Computed values

With GGA-PBE, we obtain for a (010) slab of ordered Sr0.5Ca0.5H2 (film thickness ~14 Å, plane indexed on the ordered lattice, Br replacing the outermost H atoms) an E_vac − E_VBM of 6.06 eV.

Calculations on the tetragonal C1 Ge2 Si5(100) surface (I-4) (d_slab = 13.2 Å) with HSE06@PBE yield an E_vac − E_VBM of 5.13 eV.

With WC, we obtain for the B3 AlP(110) surface (d_slab = 5.8 Å) an E_vac − E_VBM of 5.57 eV.

Calculations on a free-standing 2D crystal of monoclinic As3 Bi2 Br3 In2 (Cm) (1 monolayer) with DFT-LDA (remark: doubtful) yield an E_vac − E_VBM of 5.32 eV.

With rev-vdW-DF2, we obtain for the α-Ga2O3(0001) surface (R-3c) (d_slab = 9.0 Å) an E_vac − E_VBM of 7.20 eV.

Calculations on the orthorhombic Mg1 Te3 Zn2(100) surface (Imm2) (d_slab = 4.4 Å) with WC yield an E_vac − E_VBM of 5.59 eV.

With PW91, we obtain for the (100) surface of HfGeO4 (Cmmm) (6.6 Å film) an E_vac − E_VBM of 7.97 eV.

With HSE06@PBE, we obtain for the trigonal Al1 As3 Ga2(11-20) surface (P3m1) (d_slab = 8.0 Å) an E_vac − E_VBM of 5.50 eV.

Calculations on the zinc-blende ZnS(110) surface (F-43m) (d_slab = 9.5 Å) with r²SCAN yield an E_vac − E_VBM of 6.28 eV. In experiments on the (110) surface of ZnS (F-43m), the ionisation energy is 7.5 eV ((110) face, photoemission).

With GGA-PBE, we obtain for a (10-10) slab of Ga1 Sb1 (~8 Å thick, outermost Sb replaced by As) an E_vac − E_VBM of 5.08 eV.

With PBE+D3(BJ), we obtain for a free-standing 2D crystal of rhombohedral Ge1 I2 Y2 (R-3m) (1 monolayer) an E_vac − E_VBM of 4.50 eV.

With PBE0@PBE, we obtain for a (100) slab of argutite (GeO2) (d_slab = 6.6 Å) an E_vac − E_VBM of 10.20 eV.

With DFT-LDA, we obtain for the (001) surface of Ta3N5 (Cmcm) (15.5 Å film) an E_vac − E_VBM of 5.16 eV. Measurements on Ta3N5 (orthorhombic, Cmcm) find an ionisation energy of 6.2 eV (nanostructure, UPS).

Calculations on the (11-20) surface of In2NAs (P3m1) (7.9 Å film) with GGA-PBE yield an E_vac − E_VBM of 4.93 eV.

Calculations on a free-standing 2D crystal of Mo1 S2 Se1 Te1 W1 with r²SCAN (remark: doubtful) yield an E_vac − E_VBM of 6.13 eV.

With HSE06@PBE, we obtain for a free-standing 2D crystal of monoclinic InSe (1 monolayer) an E_vac − E_VBM of 5.83 eV.

Calculations on the rock-salt PbS(110) surface (d_slab = 14.6 Å) with HSE yield an E_vac − E_VBM of 4.46 eV. Measurements on PbS (Fm-3m) find an ionisation energy of 5 eV (photoemission threshold).

Calculations on a (110) slab of Mg1 O1 (~8 Å thick, outermost Mg replaced by Cd) with DFT-LDA yield an E_vac − E_VBM of 5.66 eV.

With HSE06@PBE, we obtain for a free-standing 2D crystal of monoclinic ordered W0.5Mo0.5S2 (C2/m) (1 monolayer) an E_vac − E_VBM of 5.97 eV.

Calculations on the monoclinic Ge2 Si1(001) surface (C2/c) (H-passivated thin film, t = 12.9 Å) with GGA-PBEsol yield an E_vac − E_VBM of 4.49 eV.

With rVV10+U, we obtain for a sheet of BiScSTe2 (remark: doubtful) an E_vac − E_VBM of 5.95 eV.

With PBE+D3(BJ), we obtain for a free-standing 2D crystal of trigonal As1 Br1 Zr1 (P3m1) (2-layer-thick film) (remark: doubtful) an E_vac − E_VBM of 4.58 eV.

Calculations on the (111) surface of CaF2 (Fm-3m) (15.7 Å film) with HSE yield an E_vac − E_VBM of 9.67 eV. As measured, CaF2 (Fm-3m) has an ionisation energy of 11.96 eV (printed as work function, Fermi energy plus half the gap).

With GGA-PBE, we obtain for the (010) surface of Mg3Zn2O5 (Immm) (8.6 Å film) an E_vac − E_VBM of 5.19 eV.

With vdW-DF-C09, we obtain for the rhombohedral Cd1 Pb1 S1 Se1(11-20) surface (R3m) (d_slab = 4.1 Å) an E_vac − E_VBM of 5.16 eV.

Calculations on the orthorhombic Al1 N3 Sc2(001) surface (Immm) (d_slab = 9.2 Å) with GGA-PBE yield an E_vac − E_VBM of 3.30 eV.

With HSE06@PBE, we obtain for a (001) slab of cassiterite (SnO2) (d_slab = 8.0 Å) an E_vac − E_VBM of 7.85 eV. Measurements on SnO2 (P42/mnm) find an ionisation energy of 7.9 eV.

With GGA-PBEsol, we obtain for the (001) surface of ZrTiO4 (C2/m) (14.4 Å film) an E_vac − E_VBM of 6.30 eV.

Calculations on the monoclinic Al4 Ge1 O8(001) surface (C2/m) (d_slab = 15.2 Å) with DFT-LDA yield an E_vac − E_VBM of 6.88 eV.

With GGA-PBE, we obtain for the triclinic RuP4(001) surface (d_slab = 11.7 Å) an E_vac − E_VBM of 4.97 eV.

Calculations on a sheet of LaOI (P4/nmm) (1 layer) with vdW-DF-cx yield an E_vac − E_VBM of 6.63 eV.

Calculations on the monoclinic Li1 Na2 O6 Rh3(010) surface (C2/m) (d_slab = 14.1 Å) with r²SCAN yield an E_vac − E_VBM of 3.62 eV.